DFT results

Mg2ZnO3 (space group I4/mmm), +1.6% biaxial strain in the (001) plane, other dimensions held by LDA => theoretical bandgap energy 2.28 eV
CoPtAl2 (space group P4/mmm), on the lattice of CoNiAl2 by LDA (VWN) => net magnetization 0.12 μB/atom
orthorhombic tridymite (SiO2) (space group C2221) by PET-OMAD-S (machine-learned potential) => mean atomic volume 15.3 Å^3/atom; vs observed: volume 15.08 Å³/atom (diffraction)
Ag4NCl (space group P-6m2) by rev-vdW-DF2 => DOS within ~0.2 eV of EF 0.236 states/eV per atom
Cs4P2S5 (space group Cm) by GGA-PBEsol => mass density 3.194 g/cm^3, mean nearest-neighbour (NN) spacing 2.581 angstrom, a 11.49 angstrom, lattice parameter b 7.717 angstrom, c lattice constant 9.094 angstrom, β (conventional cell) 103.7 degrees
Mg3HgSTe3 (space group Pmm2) by PET-OMat-S (machine-learned potential) => min. optical phonon freq. at Γ (imag. as negative) 19.08 cm-1
lead hafnium ruthenium oxide (Pb2HfRuO6) (space group P4/mmm), P = 5 GPa by MACE-MPA-0 (machine-learned potential) => mean atomic volume 13.3 Å^3/atom
intermetallic IrCu5 (space group R-3m), P = 6 GPa by GGA-PBEsol => volumetric strain -3.360 %
NbHfGe2O8 (space group I-4) by MACE-MPA-0 (machine-learned potential) (remark: without LO-TO splitting) => highest Γ-point phonon frequency 680 cm-1
ordered PbS0.5Se0.5 (space group R-3m) by rev-vdW-DF2 => mean atomic volume 27.9 Å^3/atom
hafnium titanium vanadium oxide (Hf2TiVO8) (space group C2/m) by PET-OMat-S (machine-learned potential) (remark: without LO-TO splitting) => highest Γ-point phonon frequency 770 cm-1
ordered WS0.5Se1.5 (space group P3m1) by vdW-DF-C09 => theoretical bandgap energy 0.81 eV
ordered BiGa0.5In0.5S3 (space group P-6m2), uniaxial [0001] strain of -1.5% by GGA-PBEsol => average strain perpendicular to the loading direction 0.590 %
WMoTi2CN (space group Imm2), biaxial ε∥ = +1.5%, (001) plane by optB88-vdW => DOS within ~0.2 eV of EF 0.871 states/eV per atom, E_strain 7.440 meV/atom, average in-plane normal stress (+ tensile, − compressive) 5.713 GPa
intermetallic TiRu2Al (space group P4/mmm), +3% uniaxial deformation along [001], cell otherwise fixed by GGA-PBEsol => DOS within ~0.2 eV of EF 0.631 states/eV per atom, mean Fermi velocity ⟨vF⟩ 3.831 10⁵ m/s, E_strain 14.09 meV/atom, uniaxial stress (tension positive) 10.58 GPa
CrSi2 (space group P6422), +1.2% uniaxial strain along [0001] by GGA-PBE => mean atomic volume 12.0 Å^3/atom; vs observed: unstrained CrSi2 (P6422): volume 12.02 Å³/atom (diffraction)
LiAgCl2 (space group P4/mmm) by GGA-PBE => heat of formation -0.94 eV atom⁻¹
WMo (space group Cmme), +1.6% biaxial strain in the (001) plane by GGA-PBEsol => min. optical phonon freq. at Γ (imag. as negative) 106.5 cm-1
ordered GeS0.25Se0.75 (space group Pm), biaxial ε∥ = +2%, (001) plane by rev-vdW-DF2 => mean atomic volume 23.7 Å^3/atom
AlN (space group F-43m) by LDA (remark: without LO-TO splitting) => highest Γ-point phonon frequency 666 cm-1; vs observed: AlN (F-43m): highest zone-centre phonon 646 cm⁻¹ (film, infrared spectroscopic ellipsometry)
Cu2ScGaO4 (space group P-3m1) by GGA-PBE (remark: doubtful) => directional harmonic mean hole mass ⟨1/mh*⟩⁻¹ 1.307 mₑ, elastic stiffness constant C33 391.4 GPa
WMoTeSe3 (space group P1), +1% uniaxial strain along [001] by r2SCAN+rVV10 => electron band mass 0.63 mₑ
SiP, sheet, -1% biaxial strain in its plane by GGA-PBEsol => directional harmonic mean hole mass ⟨1/mh*⟩⁻¹ 0.349 mₑ, E_strain 2.045 meV/atom, average in-plane stress (tensile positive) -1.087 N/m
YNbO4 (space group P2/c), -0.75% biaxial strain in the (010) plane by GGA-PBEsol => theoretical smallest valence-to-conduction band gap at the same k-point 3.679 eV; vs observed: unstrained YNbO4 (monoclinic fergusonite, C2/c): band gap 4.55 eV (powder, UV-vis diffuse reflectance)